Computed values

We ran PBE on Au3Zn (Pm-3m) and found that its elastic stiffness coefficient c44 is 38.39 GPa, its Voigt-Reuss-Hill Poisson ratio ν_VRH is 0.422, its longitudinal sound velocity v_l (polycrystalline) is 3.211 km s⁻¹, its S-wave velocity of the polycrystalline material is 1.180 km s⁻¹ and its θ_D^el is 154.2 K.

When YTaN2F2 (P-4m2, tetragonal) is calculated with SevenNet-0 (machine-learned potential) (remark: without LO-TO splitting), the top zone-centre optical mode is 604 1/cm.

When wurtzite InAs (P63mc, hexagonal) (-3% isotropic strain within the (0001) plane) is calculated with PBE, the minimum optical phonon frequency ω_min at the Γ point (imaginary modes negative) is 37.71 1/cm.

We ran PET-OMat-S (machine-learned potential) on BaSr2Cl6 (P-6, hexagonal) (-1.5% isotropic strain within the (0001) plane) and found that its cell volume per atom is 27.0 A^3/atom.

We ran r²SCAN on CaHfO2F2 (R3m, rhombohedral) (remark: doubtful: it includes the strain energy of another functional's geometry) and found that its enthalpy of formation is -3.84 eV per atom.

When bcc Fe (Im-3m) is calculated with PBE, the total magnetic moment per atom is 2.20 μB per atom. Experiment gives it a saturation moment per atom of 2.2 μB (bcc).

When Li5Co9As7 (P-6) is calculated with PBE, the enthalpy of formation is -0.39 eV per atom.

When BaCo3Pb6 (Cmcm, orthorhombic) is calculated with PBE, the highest spin moment of any atom is 0.000 Bohr magnetons.

We ran rev-vdW-DF2 on BVO4 (Cmmm, orthorhombic) and found that its lattice parameter a is 5.961 Å, its unit cell dimension b is 6.595 Å, its unit-cell edge length c is 2.548 Å, its ρ is 4.169 g/cm3 and its average distance from each atom to its closest neighbor is 1.733 Å.

We ran HSE06@PBE on Sr2AlBiO6 (Fm-3m) (at 6 GPa) and found that its calculated lowest direct band-gap energy E_dir is 2.324 eV.

We ran PBE on Ce2O2Te (I4/mmm, tetragonal) and found that its lattice parameter a is 4.046 Å, its unit-cell edge length c is 12.88 Å, its ρ is 6.929 g/cm3 and its average distance from each atom to its closest neighbor is 2.583 Å. In experiments on it, a = 4.071, c = 12.904 Å (diffraction).

We ran PBE on Er2Fe5Pb (Cmcm, orthorhombic) and found that its cell volume per atom is 17.8 A^3/atom.

When Li8SnO6 (R-3, rhombohedral) is calculated with SCAN (remark: doubtful), the harmonic mean of the directional hole effective masses is 2.018 m0.

When Zr2TiN3 (C2/m, monoclinic) (C2/m configuration, 50% heteroatomic pairs) is calculated with PBEsol (remark: doubtful: it includes the strain energy of another functional's geometry), the relative energy vs. the C2/m ordering with 44% heteroatomic pairs is 7.976 meV/atom.

We ran GFN1-xTB (tight binding) on bronze-phase TiO2 (-1.2% isotropic strain within the (010) plane) (remark: doubtful) and found that its harmonic mean of the directional hole effective masses is 4.290 m0. As measured, unstrained TiO2 (anatase, I41/amd) has a hole mass of 0.8 m_e (298 K).

When CsRbAu2 (Fm-3m) is calculated with r2SCAN+rVV10, the Voigt–Reuss–Hill shear modulus is 8.83 GPa, the Hill-averaged Young's modulus is 22.65 GPa, the elastic stiffness coefficient c11 is 25.35 GPa, the elastic stiffness coefficient c12 is 13.45 GPa and the elastic stiffness coefficient c44 is 11.50 GPa.

We ran PET-OMat-S (machine-learned potential) on BiCuCoSn (P3m1, trigonal) and found that its cell volume per atom is 19.2 A^3/atom.

When zinc-blende GaAs (F-43m) (-1% biaxial strain in the (110) plane) is calculated with MACE-MPA-0 (machine-learned potential), the cell volume per atom is 23.3 A^3/atom. As measured, unstrained GaAs (F-43m) has a volume of 22.59 Å³/atom (diffraction).

When TlBGaAl2As5 (R3m, rhombohedral) is calculated with PBEsol, the cell volume per atom is 22.2 A^3/atom.

When ReMoO6 (P4/nmm, tetragonal) (-3% isotropic strain within the (001) plane) is calculated with PBE (remark: doubtful), the density of states N(E) averaged over approximately E_F ± 0.4 eV is 0.205 states/eV per atom and the strain energy per atom is 35.84 meV/atom.

When YTe (P-6m2, hexagonal) (+0.75% isotropic strain within the (0001) plane) is calculated with SCAN, the density of states N(E) averaged over approximately E_F ± 0.2 eV is 1.309 states/eV per atom, the ⟨v_F⟩ is 2.801 10⁵ m/s, the strain energy per atom is 0.914 meV/atom and the direction-averaged in-plane stress σ_ip (positive for tension) is 0.815 GPa.

When Hf2WTi2N5 (Imm2, orthorhombic) is calculated with MACE-MPA-0 (machine-learned potential) (remark: without LO-TO splitting), the top zone-centre optical mode is 528 1/cm.

We ran PBEsol on hexagonal-diamond Ge (P63/mmc, hexagonal) (+3.6% isotropic strain within the (10-10) plane) and found that its strain energy per atom is 27.59 meV/atom and its direction-averaged in-plane stress σ_ip (positive for tension) is 4.967 GPa.

We ran PBEsol on CoNiGe2Si2 (R-3m) and found that its cell volume per atom is 13.8 A^3/atom.